HISS predicts that Zn5S2Te3 (space group I-4m2) has a theoretical smallest direct gap of 2.542 eV.
RS-DDH predicts that GaSnAgF6 (space group P3, #143) (+3% isotropic strain within the (0001) plane) has a theoretical smallest direct gap of 6.595 eV.
LDA predicts that Mo2SSeTe2 (space group R3m, #160) (-1.2% isotropic strain within the (0001) plane) has a theoretical smallest direct gap of 1.118 eV.
HSE06 gives AlSc2N3 (space group Immm, #71) (uniaxial strain ε = -0.5% along [001]) a theoretical smallest direct gap of 2.887 eV, an energy relative to the unstrained cell of 0.391 meV/atom and a uniaxial stress, positive in tension of -2.239 GPa.
HSE06 predicts that CuGaSe2 (space group P-4m2) has a theoretical smallest direct gap of 0.968 eV. As measured, CuGaSe2 (chalcopyrite, I-42d) has a band gap of 1.67 eV (direct).
optB88-vdW predicts that InAg2NaCl6 (space group R3, #146) (-1.5% isotropic strain within the (0001) plane) has a theoretical smallest direct gap of 1.796 eV.
DD-r²SCANH gives LiSr2NaCl6 (space group R3, #146) a theoretical smallest direct gap of 8.805 eV.
HSE06 gives Pb2SrCs2Se4 (space group C2/m, #12) (-1.5% isotropic strain within the (001) plane) a theoretical smallest direct gap of 1.704 eV, an energy relative to the unstrained cell of 2.140 meV/atom and a mean in-plane stress, positive in tension of -0.627 GPa.
HSE06 predicts that Zn2SnSiAs4 (space group I-42m) (-1.6% biaxial strain in the (001) plane) has a theoretical smallest direct gap of 0.846 eV, an energy relative to the unstrained cell of 4.264 meV/atom and a mean in-plane stress, positive in tension of -1.863 GPa.
HISS+SOC predicts that InCu2LaO4 (space group P-3m1, #164) has a theoretical smallest direct gap of 3.296 eV, a hole mass (harmonic mean over directions) of 2.613 m_e, a shear modulus (Hill average) of 27.95 GPa, a Young's modulus (Hill average) of 77.99 GPa, an elastic constant C11 of 158.3 GPa and an elastic constant C12 of 90.36 GPa.
RS-DDH predicts that CdCu2SiS4 (space group I-42m, #121) has a theoretical smallest direct gap of 2.159 eV. Experiment gives CdCu2SiS4 (Pmn21) a band gap of 2.52 eV (powder, UV/Vis/NIR diffuse reflectance).
LDA gives K4GaBr5 (space group I4) (+2% biaxial strain in the (001) plane) a theoretical smallest direct gap of 3.103 eV.
rVV10 gives MoSSe (space group Cm) (+2.25% biaxial strain in the (100) plane, other dimensions held) a theoretical smallest direct gap of 1.054 eV.
r²SCAN0 predicts that CuNa2RbO2 (space group Pnnm, #58) has a theoretical smallest direct gap of 4.284 eV.
AM05 gives rhombohedral potassium metaniobate (space group R3m, #160) (-1% isotropic strain within the (11-20) plane) a theoretical smallest direct gap of 2.780 eV.
HSE06 predicts that zirconium(IV) oxide (space group C2/m, #12) (lattice parameters set to TiO2 values) has a theoretical smallest direct gap of 5.604 eV. Measurements on unstrained ZrO2 (monoclinic, P21/c) find a smallest direct gap of 5.3 eV (electron energy loss spectroscopy).
PBEsol gives LiKTe (space group P63/mmc, #194) a theoretical smallest direct gap of 2.368 eV.
DD-RSH-CAM gives hexagonal gallium monophosphide (-0.75% isotropic strain within the (11-20) plane) a theoretical smallest direct gap of 2.155 eV. Experimentally, GaP (wurtzite, P63mc) has a band gap of 2.13 eV (nanostructure, 4 K).
PBEsol gives diniobium pentoxide (space group C2/m, #12) (uniaxial strain ε = +1.6% along [100]) a theoretical smallest direct gap of 2.762 eV. Experimentally, unstrained Nb2O5 (orthorhombic, Pbam) has a band gap of 3.5 eV.
HSE06 gives Sn2CdBeSbAs3 (space group Cm, #8) (-2.4% isotropic strain within the (001) plane) (remark: doubtful: the gap is so narrow that the bands may be crossed or inverted) a theoretical smallest direct gap of 0.410 eV.
HISS+SOC predicts that ordered ZnS0.75Te0.25 (space group R3m, #160) has a theoretical smallest direct gap of 1.234 eV.
HSE06 gives VLi2KO4 (space group I-42m, #121) a theoretical smallest direct gap of 5.506 eV.
PBEsol+D3 gives CuPt-ordered Ga0.5Al0.5As a theoretical smallest direct gap of 0.862 eV.
HSE06 gives Hg2CdS3 (space group Cc, #9) a theoretical smallest direct gap of 0.924 eV and a hole mass (harmonic mean over directions) of 0.217 m_e.